| compound | space group | system | theory | remark | computed electronic band gap [eV] | experimental value |
|---|---|---|---|---|---|---|
| LiAg2NbSe4 | P-42m | - | DFT-LDA | - | 1.1 | - |
| trigonal Hf3PtS3Se5 | P3m1, No. 156 | +1% equibiaxial strain in (0001) | rVV10 | - | 0.2 | - |
| orthorhombic Al5PAsSb3 | Imm2, No. 44 | at 2 GPa | DSH | - | 1.7 | - |
| La2GaNiB2N2 | P-4m2 | - | MS0 | - | 0.0 | - |
| cubic MgCd3S4 | P-43m, No. 215 | - | HSE06 hybrid DFT | - | 2.6 | - |
| rhombohedral AgCNS | R3m, No. 160 | +1% uniaxial deformation along [1-100] | HSE06 hybrid DFT | - | 3.4 | AgCNS (C2/c): band gap 3.4 eV (powder, nanostructure, diffuse reflectance) |
| Sr2Au3Ga | Pmm2 | - | MS0 | - | 0.0 | - |
| hexagonal scandium monoselenide (ScSe) | P6_3/mmc, No. 194 | lattice parameters set to ScTe values | HSE06 hybrid DFT | - | 0.0 | - |
| cubic Ba2ScHfO6 | Fm-3m, No. 225 | - | HSE06 hybrid DFT | - | 0.0 | - |
| hexagonal ZrPdGe | P-6m2, No. 187 | - | SCAN+rVV10 | - | 0.0 | - |
| Y4Se3SCl4 | Fmm2 | +2.25% shear strain between [100] and [001] | r²SCAN+D3(BJ) | - | 2.8 | - |
| CoC2N2SeS | Cm | - | N12-SX | doubtful: the run may have ended in a false, metastable or unconverged electronic or spin state | 1.9 | - |
| Li2Nb2Se3S | P3m1 | - | optB88-vdW | - | 0.6 | - |
| orthorhombic MgTiN2 | Pnma, No. 62 | - | TASK | - | 1.2 | - |
| monoclinic silicon phosphide (SiP) | C2/m, No. 12 | - | HSE06 hybrid DFT | - | 1.6 | SiP (Cmc21): band gap 1.71 eV |
| tetragonal Zr6Ti4MgAg | I4/mmm, No. 139 | - | HISS | - | 0.0 | - |
| La2CuAgPt4Zn4 | P2/m | - | r2SCAN meta-GGA | - | 0.0 | - |
| monoclinic InAl3N4 | Pm, No. 6 | - | r²SCANh | - | 3.3 | - |
| tetragonal Sb3O4Br | P4/mmm, No. 123 | - | evGW0@r²SCAN | - | 1.4 | - |
| orthorhombic SrPb4S5 | Immm, No. 71 | - | GW (G₀W₀@HSE06) | - | 1.6 | - |
| trigonal bismuth sulfochloride (BiSCl) | P3m1, No. 156 | - | HSE06+D3(BJ) | - | 2.3 | BiSCl (SbSI type, Pnma): band gap 1.89 eV |
| trigonal Mn2FePt9 | P-3m1, No. 164 | - | HSE06 hybrid DFT | - | 0.0 | - |
| rhombohedral In3GaAsSb3 | R3m, No. 160 | lattice parameters set to In3GaPSb3 values | HSE06 hybrid DFT | - | 0.0 | - |
| tetragonal NaLiIn2Te4 | I-4, No. 82 | strained +3% in shear between [001] and [100] | DFT-LDA | - | 1.2 | - |